{"formula": "ordered Ge0.25Si0.75O2", "sg": "Pmmm", "xc": "rSCAN", "calculated VBM–CBM gap [eV]": 4.70}
{"formula": "Sn3GeO8", "sg": "C2/m", "case": "-2.4% uniaxial strain along [010], other dimensions held", "xc": "PBEsol", "calculated VBM–CBM gap [eV]": 1.23}
{"formula": "HfTe2", "case": "sheet, +1% biaxial strain in its plane", "xc": "PW91", "calculated VBM–CBM gap [eV]": 0.00}
{"formula": "layered α-AlLiO2", "case": "-1.2% (0001) biaxial strain", "xc": "GW (G0W0@PBEsol)", "calculated VBM–CBM gap [eV]": 9.64}
{"formula": "Al2C3Zr5", "sg": "R-3m", "xc": "LAK", "calculated VBM–CBM gap [eV]": 0.00}
{"formula": "Cl6Cs2PbSn", "sg": "P4/mmm", "xc": "r2SCAN+D3(BJ)", "calculated VBM–CBM gap [eV]": 1.67}
{"formula": "In2Te4Zn", "sg": "I-4", "case": "at 6 GPa", "xc": "r2SCAN", "calculated VBM–CBM gap [eV]": 1.21, "experiment": "In2Te4Zn (I-4) at ambient pressure: band gap 1.4 eV (roughly, a direct gap, at an unstated temperature, by optical absorption)"}
{"formula": "MoS2", "case": "two-dimensional structure", "xc": "HSE06", "calculated VBM–CBM gap [eV]": 2.36}
{"formula": "ordered Hf0.5Zr0.5S2", "case": "two-dimensional structure, +2.4% uniaxial strain along the shortest lattice vector", "xc": "HSE06@PBE", "calculated VBM–CBM gap [eV]": 2.07}
{"formula": "SrAl2HfO6", "sg": "I-42m", "xc": "PBEsol", "calculated VBM–CBM gap [eV]": 3.21}
{"formula": "MgO4Sn3", "case": "two-dimensional structure", "xc": "HSE06", "calculated VBM–CBM gap [eV]": 3.55}
{"formula": "BaO4W", "sg": "Cmcm", "xc": "PBE", "calculated VBM–CBM gap [eV]": 2.15}